DFT results

Task: estimate the DFT (PBE) result for the titanium vanadium germanide TiVGe2 (Pmm2, No. 25).
Answer: B0 135 GPa

Q: What does MACE-MPA-0 (machine-learned potential) give for the barium strontium iridium oxide BaSrIrO4 (I4mm, No. 107)?
A: The B0 is 113 GPa.

Task: estimate the PET-OMat-S (machine-learned potential) result for the gallium aluminum nitride Ga4Al3N7 (R3m, No. 160).
Answer: B0 177 GPa

Q: What does r2SCAN meta-GGA give for the titanium oxide TiO2 (Fd-3m, No. 227)?
A: The B0 is 99 GPa.
Experiment gives TiO2 (tetragonal) a bulk modulus of 210.6 GPa (single crystal, 293 K, Reuss value from single-crystal elastic constants).

Q: What does MACE-MPA-0 (machine-learned potential) give for the lead hafnium titanium oxide Pb2HfTiO6 (Amm2, No. 38)?
A: The B0 is 114 GPa.

Task: estimate the GFN1-xTB (tight binding) result for In3P2As (P3m1).
Answer: B0 62 GPa

Task: estimate the PET-OMat-S (machine-learned potential) result for Ti2TaC2N (I4mm, No. 107).
Answer: B0 270 GPa

Task: estimate the SevenNet-l3i5+D3(BJ) (machine-learned potential) result for ZrSi4C5 (R3m).
Answer: B0 187 GPa

Q: What does PET-OMat-S (machine-learned potential) give for intermetallic Th2Ag (I4/mcm, No. 140)?
A: The B0 is 71 GPa.

Q: What does SevenNet-l3i5 (machine-learned potential) give for ScCu2InO4 (C2/m)?
A: The B0 is 124 GPa.

Q: What does PET-OMat-S (machine-learned potential) give for MgZnMo2O8 (P2)?
A: The B0 is 126 GPa.

Task: estimate the PBE+D3(BJ) result for NbS2 (P-3m1).
Answer: B0 53 GPa
Experiment gives NbS2 (3-layer polytype, R3m) a bulk modulus of 57 GPa (powder X-ray diffraction in a diamond anvil cell to 14 GPa).